Calculated properties

1. lanthanum lutetium tantalum oxide La$_{2}$LuTaO$_{7}$ [Cmmm]: DFT (PBE) theoretical smallest direct gap 3.057 eV
2. monoclinic KCrF$_{3}$, -0.8% biaxial strain in the (001) plane: PET-OMat-S (machine-learned potential) volume 15.3 Å³ per atom; vs expt.: unstrained KCrF3 (C2/m): volume = 14.55 Å³/atom (diffraction)
3. Lu-V-Hg compound LuVHg [Fmm2]: DFT (PBEsol) volume 20.3 Å³ per atom
4. pyrite-type CdSe$_{2}$: DFT (PBE) theoretical band gap 0.77 eV